Simulation summary

## rhombohedral In5N2PAs2 [R3m, no. 160], biaxial ε∥ = +2.4%, (0001) plane
r2SCAN meta-GGA results
electronic density of states near the Fermi level (within about 0.2 eV): 0.074 states/eV per atom
strain energy Es: 10.42 meV atom⁻¹
mean in-plane stress σ∥ (positive = tensile): 3.010 GPa

## full-Heusler AuBa2Sb
vdW-DF2 results
calculated direct gap Eg,dir: 1.030 eV

## tetragonal AlSc2N3 [I4/mmm, no. 139], biaxial ε∥ = +2%, (001) plane
TM results
calculated E_gap: 0.33 eV

## LaScO3 [P-6m2]
r2SCAN meta-GGA results
calculated direct gap Eg,dir: 2.399 eV
lab value: LaScO3 (Pnma): band gap 6.0 eV (onset of optical conductivity)

## hexagonal CuLaTe [P-6m2, no. 187]
AM05+SOC results
average volume per atom: 23.5 Å3/atom

## Ni2CuAgC8N8 [Amm2]
r²SCAN+rVV10 results
calculated E_gap: 0.58 eV

## wurtzite InSb [P63mc]
HSE06 hybrid DFT results
calculated E_gap: 0.30 eV
lab value: InSb (ZnS type, F-43m): band gap 0.17 eV (298 K)

## monoclinic TiO2 (titanium(IV) oxide) [C2/m, no. 12]
HSE06 hybrid DFT results
softest optical mode frequency at q = 0 (negative if unstable): 145.4 cm^-1

## 1T-silicon ditelluride [P-3m1, no. 164]
HSE06 hybrid DFT results
remark: doubtful
electronic density of states near the Fermi level (within about 0.2 eV): 0.311 states/eV per atom

## cubic InVF3 [Pm-3m, no. 221], biaxial ε∥ = -1%, (111) plane
PBEsol+U results
max. atomic spin moment ms: 2.730 μB
strain energy Es: 0.737 meV atom⁻¹
mean in-plane stress σ∥ (positive = tensile): -0.653 GPa

## TiMnRhGe [F-43m]
HSEsol results
me*: 3.64 m_0

## cubic SnNi2O4 [Fd-3m, no. 227], with the lattice vectors of Ni2GeO4
r2SCAN meta-GGA results
remark: without LO-TO splitting
top zone-centre optical mode: 791 cm^-1

## BaCaBeSb2 [Cmc21]
SevenNet-0 (machine-learned potential) results
VRH shear modulus G: 16.22 GPa
Young's modulus (Voigt–Reuss–Hill average): 42.74 GPa
Poisson's ratio from the Hill-averaged bulk and shear moduli: 0.318
polycrystalline longitudinal sound velocity: 3.598 km/s
shear sound speed (polycrystalline): 1.859 km/s
ΘD (elastic): 198.5 K

## rhombohedral SnMgPAs [R3m, no. 160]
HSE06 hybrid DFT results
softest optical mode frequency at q = 0 (negative if unstable): 69.39 cm^-1

## SiTe [Cmc21]
MN12-SX results
calculated direct gap Eg,dir: 1.258 eV

## orthorhombic CuIrZr [Cmcm, no. 63]
DFT-LDA results
average volume per atom: 15.7 Å3/atom